YNbO$_{4}$ (No. 12)
functional: DFT (r2SCAN)
conduction-band effective mass: 1.25 m₀

Rb$_{2}$ZnCl$_{4}$ (No. 139)
functional: DFT (LDA)
remark: without LO-TO splitting
highest phonon wavenumber at q = 0 (without LO–TO splitting): 249 1/cm

HfO$_{2}$ (No. 137)
functional: DFT-PBEsol
atomic volume: 11.0 Å³/atom
measured: HfO2 (P21/c): volume 11.53 Å³/atom (diffraction)

Hf$_{6}$CNO (No. 149)
functional: hybrid DFT (HSE06)
atomic volume: 15.6 Å³/atom

Cs2HfBr4I2 (I4/mmm)
functional: DFT (r2SCAN)
⟨ε$_{∞}$⟩: 3.330
orientationally averaged refractive index in the long-wavelength limit: 1.825
birefringence (n$_{e}$ − n$_{o}$): 0.060

Ag3In2GaO6 (C2/m)
functional: DFT (r2SCAN)
remark: doubtful
m$_{h}$* (harmonic average over directions): 0.920 m₀

In$_{2}$Al$_{3}$N$_{5}$ (No. 119)
functional: DFT (r2SCAN)
atomic volume: 12.3 Å³/atom

Cd$_{2}$PbS$_{2}$Te (No. 119), on the lattice of Cd2HgS2Te
functional: DFT-PBEsol
min. optical phonon freq. at Γ (imag. as negative): -35.27 1/cm

Pb$_{2}$CdI$_{6}$ (No. 162), -0.75% biaxial strain in the (0001) plane
functional: rVV10
theoretical E$_{g}$: 1.84 eV

Mg$_{2}$CdHg$_{4}$S$_{7}$ (No. 160), +1.5% biaxial strain in the (0001) plane, other dimensions held
functional: DSH
theoretical smallest valence-to-conduction band gap at the same k-point: 1.373 eV

Rb$_{2}$PdOSe (No. 44)
functional: r²SCAN+D3(BJ)-ATM
m$_{h}$* (harmonic average over directions): 1.438 m₀

Rb$_{2}$SrOsO$_{6}$ (No. 225)
functional: MACE-MPA-0 (machine-learned potential)
remark: without LO-TO splitting
highest phonon wavenumber at q = 0 (without LO–TO splitting): 780 1/cm

RbLiWO$_{4}$ (No. 82)
functional: HSE06+BSE
remark: doubtful: the reference from which the result counts may be unsound
electron–hole binding energy of the lowest direct excitonic state: 2.793 eV

ScCo$_{2}$Zr (No. 225)
functional: DFT (r2SCAN)
mean density of states in a window of roughly ±0.2 eV centred on E$_{F}$: 0.402 states/eV per atom
average v$_{F}$: 5.348 10⁵ m/s
spin polarization P close to the Fermi level: 50.57 %
maximum spin magnetic moment on a single atom: 1.280 Bohr magnetons

In$_{2}$GaAlAs$_{4}$ (No. 156)
functional: WC
atomic volume: 26.0 Å³/atom

TiInSn (No. 63)
functional: r²SCAN+SOC
atomic volume: 20.7 Å³/atom

Mn$_{3}$Mo (No. 71)
functional: DFT-PBEsol
largest Mo–ligand distance in the first coordination shell: 3.055 Å

CaInGe (No. 194)
functional: GAM
atomic volume: 25.6 Å³/atom

CuHf$_{2}$Bi$_{3}$ (No. 115)
functional: DFT-PBEsol
C$_{33}$: 155.2 GPa
C$_{44}$: 40.31 GPa
ν$_{VRH}$: 0.294
longitudinal sound speed in the polycrystalline material: 3.443 km s⁻¹
transverse elastic wave velocity in the polycrystal: 1.861 km s⁻¹
Debye temperature from elastic constants: 217.9 K

ZrRuRhGa (No. 216)
functional: hybrid DFT (HSE06)
theoretical E$_{g}$: 0.00 eV

GaAlAsSb (No. 156)
functional: r²SCAN+D4
atomic volume: 25.5 Å³/atom

Cd3Zn3S2Te4 (Cm)
functional: DFT (r2SCAN)
formation energy: -0.60 eV/atom

FrCs$_{3}$Br$_{4}$ (No. 65)
functional: HSEsol
theoretical smallest valence-to-conduction band gap at the same k-point: 5.304 eV

MgRhPdGa (No. 216)
functional: DFT (r2SCAN)
mean density of states in a window of roughly ±0.2 eV centred on E$_{F}$: 0.419 states/eV per atom
average v$_{F}$: 5.381 10⁵ m/s
ħω_p (directional average): 5.529 eV
orientation-averaged ρλ product: 12.73 10⁻¹⁶ Ω m²

La$_{4}$O (No. 221), -0.8% biaxial strain in the (110) plane
functional: HISS
theoretical E$_{g}$: 0.00 eV

TiSiC$_{2}$ (No. 115)
functional: DFT-PBEsol
atomic volume: 11.6 Å³/atom

Mg$_{5}$Ga (No. 155)
functional: DFT (r2SCAN)
atomic volume: 21.1 Å³/atom

Hf2ZrTiO8 (Cmm2), -1.2% biaxial strain in the (001) plane
functional: DFT (r2SCAN)
lattice parameter a: 6.673 Å
lattice parameter b: 6.695 Å
c lattice constant: 6.387 Å
theoretical density: 7.264 g/cm3
mean nearest-neighbour distance: 2.009 Å
distance from hafnium to the closest atom in its first coordination shell: 2.041 Å

Al$_{4}$BAs$_{3}$Sb$_{2}$ (No. 160), at 0.5 GPa
functional: DFT-PBEsol
min. optical phonon freq. at Γ (imag. as negative): 36.77 1/cm

orthorhombic VIr, -2.4% uniaxial strain along [010]
functional: hybrid DFT (HSE06)
theoretical E$_{g}$: 0.00 eV

In$_{2}$LuAlSe$_{2}$S$_{4}$ (No. 1)
functional: DFT-PBEsol
formation energy: -0.98 eV/atom

Cs$_{4}$Pt$_{2}$S$_{2}$TeSe (No. 8), at 4 GPa
functional: DD-PBE0
theoretical E$_{g}$: 2.20 eV